Simulation summary

PBEsol predicts that wurtzite indium arsenide (+2% biaxial strain parallel to (0001), zero out-of-plane strain) (remark: without LO-TO splitting) has a highest-frequency Γ mode without LO–TO splitting of 197 cm^-1. In the lab, InAs (P63mc) shows a highest zone-centre phonon of 217.2 cm⁻¹ (nanostructure, 78 K, Raman scattering).
SevenNet-l3i5 (machine-learned potential) predicts that diamond-cubic Ge [Fd-3m] (remark: without LO-TO splitting) has a highest-frequency Γ mode without LO–TO splitting of 224 cm^-1. As measured, it has a highest zone-centre phonon of 300.5 cm⁻¹ (diamond cubic, 300 K, micro-Raman spectroscopy).